Computed values

formula & symmetry & system & theory & remark & highest zone-center phonon [cm-1] & observed \\
\hline
InLiO & P4/mmm & +1.5% biaxial strain in the (001) plane & MACE-MPA-0 (machine-learned potential) & without LO-TO splitting & 362 & - \\
S$_{4}$Se$_{4}$Sn$_{3}$Ti & No. 164 & - & PET-OMAD-S+D3(BJ) (machine-learned potential) & without LO-TO splitting & 334 & - \\
Cs4BiTaH12 & P-3m1 & - & PET-MAD-S 1.6+D3(BJ) (machine-learned potential) & without LO-TO splitting & 1740 & - \\
ordered Sc$_{0.5}$Ga$_{0.5}$N & No. 156 & - & GGA-PBEsol & without LO-TO splitting & 617 & - \\
ordered Sn$_{0.25}$Ge$_{0.25}$Si$_{0.5}$S$_{2}$ & No. 47 & - & MACE-MPA-0 (machine-learned potential) & without LO-TO splitting & 360 & - \\
Al2 Hg1 Li1 Pd4 & R-3m & - & PET-OMat-S (machine-learned potential) & without LO-TO splitting & 453 & - \\
fluorite-type CoSi2 & Fm-3m & +1.5% shear strain between [001] and [110] & GFN1-xTB (tight binding) & without LO-TO splitting & 339 & - \\
ordered GaTe$_{0.75}$Se$_{0.25}$ & No. 156 & - & PET-OMAD-S+D3(BJ) (machine-learned potential) & without LO-TO splitting & 292 & - \\
BaCaTi2O6 & Fm-3m & - & GGA-PBEsol & without LO-TO splitting & 811 & - \\
AlH$_{3}$ & No. 167 & uniaxial [0001] strain of -1% & PET-OMAD-S (machine-learned potential) & without LO-TO splitting & 1951 & - \\
1T-SSeSn & - & - & r²SCAN+D3(BJ) & without LO-TO splitting & 319 & - \\
Al$_{2}$InP$_{2}$Sb & No. 156 & cell parameters taken from InAl$_{2}$P$_{2}$As & GGA-PBEsol & without LO-TO splitting & 464 & - \\
H-phase AlCTi$_{2}$ & - & at a pressure of 6 GPa & GGA-PBE & without LO-TO splitting & 665 & - \\
Nb$_{2}$O$_{10}$TaV & No. 38 & - & GGA-PBE & without LO-TO splitting & 959 & - \\
PbSSnTe & No. 160 & at a pressure of 1 GPa & GGA-PBE & without LO-TO splitting & 160 & - \\
ordered Mg$_{0.25}$Cd$_{0.25}$Zn$_{0.5}$O & No. 6 & - & SevenNet-l3i5 (machine-learned potential) & without LO-TO splitting & 530 & - \\
H$_{2}$MgO$_{2}$ & - & nanosheet & PET-OMat-S (machine-learned potential) & without LO-TO splitting & 3830 & - \\
MoSi2-type HfPd$_{2}$ & - & - & r²SCAN & without LO-TO splitting & 192 & - \\
hcp Co & - & biaxially strained by +2.4% in the (0001) plane & PET-OMat-S (machine-learned potential) & without LO-TO splitting & 266 & - \\
zinc-blende InP & F-43m & - & SevenNet-0 (machine-learned potential) & without LO-TO splitting & 274 & highest zone-centre phonon 306.9 cm⁻¹ (zinc blende (B3), confocal micro-Raman) \\
CdS$_{2}$SeZn$_{2}$ & No. 119 & +2% uniaxial deformation along [100], cell otherwise fixed & GGA-PBEsol & without LO-TO splitting & 298 & - \\
CaHMgN & No. 109 & - & GGA-PBE & without LO-TO splitting & 1050 & - \\
Au$_{7}$Bi$_{3}$Pd$_{3}$Sn$_{2}$ & No. 156 & - & PET-OMAD-S (machine-learned potential) & without LO-TO splitting & 177 & - \\
beta-quartz GeO$_{2}$ & - & - & GGA-PBE & without LO-TO splitting & 974 & GeO2 (rutile-type, P42/mnm): highest zone-centre phonon 873 cm⁻¹ (300 K, micro-Raman spectroscopy) \\
AlO$_{6}$Pb$_{2}$Ta & No. 123 & - & MACE-MPA-0 (machine-learned potential) & without LO-TO splitting & 675 & - \\
AgAlSeS & I212121 & -2% biaxial strain in the (001) plane & GGA-PBEsol & without LO-TO splitting & 423 & - \\
Zr2NS & P4/mmm & - & SevenNet-0 (machine-learned potential) & without LO-TO splitting & 373 & - \\
hexagonal TeZn & No. 186 & uniaxial [0001] strain of -3% & PET-OMat-S+D3(BJ) (machine-learned potential) & without LO-TO splitting & 195 & unstrained TeZn (zinc blende, F-43m): highest zone-centre phonon 177 cm⁻¹ (single crystal, 300 K, off-resonance Raman) \\
ordered W$_{0.5}$Mo$_{0.5}$ & No. 67 & biaxially strained by +2% in the (010) plane & MACE-MPA-0 (machine-learned potential) & without LO-TO splitting & 211 & - \\
ZrMnNi2 & Amm2 & - & PET-OMat-S (machine-learned potential) & without LO-TO splitting & 255 & - \\
SeTeW & - & nanosheet, +1% in-plane biaxial strain & CHGNet 0.3.0 (machine-learned potential) & without LO-TO splitting & 233 & - \\
AlGa$_{2}$N$_{3}$ & No. 156 & biaxially strained by +1% in the (0001) plane & PET-MAD-S 1.6 (machine-learned potential) & without LO-TO splitting & 756 & - \\